Calculated properties

crystal  space group  case  theory  remark  top zone-centre optical mode [cm^-1]  experiment
marcasite iron ditelluride  Pnnm  ε_[010] = -1%, uniaxial  PET-OMat-S (machine-learned potential)  without LO-TO splitting  266  -
zirconium titanate  P2/c  -  GGA-PBE  without LO-TO splitting  780  ZrTiO4 (alloy, Pbcn): highest zone-centre phonon = 799 cm⁻¹ (Raman spectroscopy)
AuZnGa  F-43m  -  r²SCAN  without LO-TO splitting  155  -
double perovskite BYNO  -  fixed Ba2ScNbO6 cell  PET-OMat-S (machine-learned potential)  without LO-TO splitting  861  unstrained Ba2YNbO6 (Fm-3m): highest zone-centre phonon = 806 cm⁻¹ (powder, Raman)
IrCu3Al8  C222  -  PET-OMAD-S (machine-learned potential)  without LO-TO splitting  341  -
tin selenide  -  sheet, fixed GeSe cell  PET-OMAD-S (machine-learned potential)  without LO-TO splitting  171  -
CsPbBr2Cl  P4/mmm  +2% isotropic strain within the (110) plane  DFT-LDA  without LO-TO splitting  118  -
Ca8Sb4OH2  I4/mmm  -  MACE-MPA-0 (machine-learned potential)  without LO-TO splitting  1042  -
B2 cobalt aluminide  Pm-3m  +1% biaxial strain in (001), no Poisson relaxation  CHGNet 0.3.0 (machine-learned potential)  without LO-TO splitting  216  -
wurtzite ZnO  P63mc  -  GGA-PBE  without LO-TO splitting  516  highest zone-centre phonon = 551.7 cm⁻¹ (single crystal, 10 K, inelastic neutron scattering)
Y2ZrO5  C2/c  -  MACE-MPA-0+D3(BJ) (machine-learned potential)  without LO-TO splitting  666  -
Pt3NiAl4  R3  +1% biaxial strain in (0001), no Poisson relaxation  GGA-PBEsol  without LO-TO splitting  357  -
ZnGeN2  P3m1  on the lattice of ZnSiN2  SevenNet-l3i5 (machine-learned potential)  without LO-TO splitting  797  unstrained ZnGeN2 (Pna21): highest zone-centre phonon = 785.9 cm⁻¹ (single crystal, polarized micro-Raman)
Lu2CoIn3  P63/mmc  -  MACE-MPA-0 (machine-learned potential)  without LO-TO splitting  224  -
aluminum nitride  P63/mmc  -  revTPSS  without LO-TO splitting  783  AlN (F-43m): highest zone-centre phonon = 646 cm⁻¹ (film, infrared spectroscopic ellipsometry)
CsLu2CAs  P4mm  -  PET-OMat-S (machine-learned potential)  without LO-TO splitting  362  -
RuCuCo  Imm2  -  PET-OMat-S (machine-learned potential)  without LO-TO splitting  258  -
HfZr2Ti3N6  Cm  -  MACE-MPA-0 (machine-learned potential)  without LO-TO splitting  543  -
ScAl2B2N5  R3m  -  GGA-PBEsol  without LO-TO splitting  1136  -
L12 ScPt3  Pm-3m  on the lattice of TiPt3  CHGNet 0.3.0 (machine-learned potential)  without LO-TO splitting  209  -
PbSrTi2O6  P4/mmm  fixed BaSrTi2O6 cell  PET-OMAD-S (machine-learned potential)  without LO-TO splitting  741  -
willemite-II silicon nitride  -  pressurized to 16 GPa  GGA-PBEsol  without LO-TO splitting  986  Si3N4 (P63/m) at ambient pressure: highest zone-centre phonon = 1047 cm⁻¹ (Raman)
CsCl-type thorium monoarsenide  -  -  PET-OMat-S (machine-learned potential)  without LO-TO splitting  131  -
Ba3HfPb2O9  P4/mmm  -  MACE-MPA-0 (machine-learned potential)  without LO-TO splitting  651  -
MoSTe  R3m  ε_[1-100] = -1%, uniaxial  rVV10  without LO-TO splitting  392  -
cristobalite-type aluminum phosphate  I-4  -  GGA-PBE  without LO-TO splitting  1082  -
B2 ScAl  Pm-3m  -  PET-OMat-S (machine-learned potential)  without LO-TO splitting  278  -
2H-YCuO2  P63/mmc  -  r²SCAN  without LO-TO splitting  733  -
rock-salt NbC  Fm-3m  -  GGA-PBE  without LO-TO splitting  517  zone-centre TO phonon = 17 THz (zone-centre optical mode, TO and LO not distinguished)
CdHg5Te6  P31m  -  Stillinger-Weber (force field)  without LO-TO splitting  187  -
HfTiN2  P4/mmm  -  GGA-PBE  without LO-TO splitting  543  -
zinc-blende BP  F-43m  -0.5% uniaxial strain along [111]  GGA-PBEsol  without LO-TO splitting  818  unstrained BP (zinc blende, F-43m): highest zone-centre phonon = 794 cm⁻¹ (300 K, Raman scattering)